Computed values

Crystal & Space group & Case & Functional & Remark & Result & experimental value \\
\hline
SrHOI & P63mc & under 3 GPa pressure & r²SCAN & - & lattice parameter a 4.174 angstrom; c lattice constant 11.21 angstrom; D_calc 4.547 g/cm^3; mean nearest-neighbor separation 1.851 angstrom; minimum first-shell distance around O 0.968 angstrom; maximum distance from O to its first-shell neighbors 0.968 angstrom & - \\
In2CuAgSeSTe2 & P1 & - & HSE06 & - & volume per atom 28.4 Å³/atom & - \\
Ga2InBSb4 & Pm & - & PBEsol & - & lowest q = 0 optical phonon frequency ν_opt (minus sign if imaginary) 27.43 cm^-1 & - \\
rutile magnesium difluoride & P42/mnm & - & HSE06@PBE & - & calculated band gap Eg 9.34 eV & band gap = 12.4 eV (reflectance) \\
Bi2InSc6S3 & C2/m & - & PBEsol & - & density of electronic states g(E) within roughly 0.4 eV on either side of the Fermi level 0.614 states/eV per atom; modulus of rigidity (Hill average) 29.23 GPa; Hill Young's modulus EH 78.32 GPa; Poisson's ratio (Hill) 0.340; polycrystalline longitudinal sound velocity 4.482 km s⁻¹; transverse wave speed cT in a polycrystalline solid 2.208 km s⁻¹ & - \\
IrPbNaH6 & F-43m & - & vdW-DF-cx & without LO-TO splitting & top zone-centre optical mode 1976 cm^-1 & - \\
AuZr4Hf & P4/mmm & - & PET-OMAD-S (machine-learned potential) & - & lowest q = 0 optical phonon frequency ν_opt (minus sign if imaginary) 52.76 cm^-1 & - \\
Co4RhNb & F-43m & - & HSE06 & doubtful: the run may have ended in a false, metastable or unconverged electronic or spin state & lowest q = 0 optical phonon frequency ν_opt (minus sign if imaginary) -332.8 cm^-1 & - \\